Task: estimate the DFT-r2SCAN result for TlLaF6 (space group P1).
Answer: atomic volume 12.8 Å³/atom

Q: What does PBE0 give for o-hafnium oxide (space group Pca21)?
A: The atomic volume is 11.1 Å³/atom.
In experiments on HfO2 (P21/c), the volume is 11.53 Å³/atom (diffraction).

Task: estimate the r2SCAN+U result for K2Ni3O2(AsO4)2 (space group R-3m).
Answer: atomic volume 15.6 Å³/atom

Q: What does r2SCAN+rVV10 give for Ag2PtCl6 (silver hexachloroplatinate) (space group R-3)?
A: The atomic volume is 22.1 Å³/atom.